DFT results

Task: estimate the BEEF-vdW result for La4CoBi2 in Cmmm.
Answer: density of states within about 0.2 eV of the Fermi level 0.834 states/eV per atom and energy relative to the I4/mmm structure 38.26 meV/atom

Experiment gives Cs2SnCl6 (Fm-3m) an optical gap of 4.39 eV (powder, UV-vis absorption edge).
Q: What does LAK give for vacancy-ordered double perovskite Cs2SnCl6?
A: The calculated smallest direct gap is 3.324 eV.

Measurements on C18H8N4O2 (C2/m) at ambient pressure find a volume of 10.04 Å³/atom (296 K, diffraction).
Task: estimate the r2SCAN+D3(BJ) result for C18H8N4O2 in C2/m, monoclinic (6 GPa).
Answer: volume 8.0 Å³ per atom

Task: estimate the PET-OMat-S (machine-learned potential) result for NaSr2Fe2N3 in Cc, monoclinic.
Answer: formation energy -0.46 eV per atom

Q: What does HSEsol give for C40 TiSi2 in P6222, hexagonal (+1.5% [1-100] uniaxial strain, lateral dimensions fixed)?
A: The density of states within about 0.2 eV of the Fermi level is 0.308 states/eV per atom, the energy relative to the unstrained cell is 3.360 meV/atom and the uniaxial stress, positive in tension is 5.177 GPa.

Q: What does DFT (PBEsol) give for In2Al4As5Bi in P3m1, trigonal?
A: The volume is 26.0 Å³ per atom.

Q: What does DFT-LDA give for HfFe2In in P4/mmm, tetragonal (remark: without LO-TO splitting)?
A: The highest zone-center phonon is 267 cm⁻¹.

Task: estimate the MACE-MPA-0 (machine-learned potential) result for HfZr3Ni2Ge2Si2 in Cm (-1.5% biaxial strain in the (010) plane).
Answer: energy relative to the unstrained cell 6.159 meV/atom and mean in-plane stress, positive in tension -4.061 GPa

Q: What does rev-vdW-DF2 give for Ag2MoBr6 in R-3, rhombohedral (-0.5% [11-20] uniaxial strain)?
A: The magnetic moment is 0.22 μB per atom.

Task: estimate the TM result for WTiNb2O8 in Cm, monoclinic.
Answer: density of states within about 0.4 eV of the Fermi level 0.232 states/eV per atom

Task: estimate the DFT (PBEsol) result for Cs2SiH6 in Fm-3m, cubic (-2% [001] uniaxial strain).
Answer: electron effective mass 0.42 electron masses

Task: estimate the PET-MAD-S 1.6 (machine-learned potential) result for Cu2HgGeTe4 in C2.
Answer: volume 28.8 Å³ per atom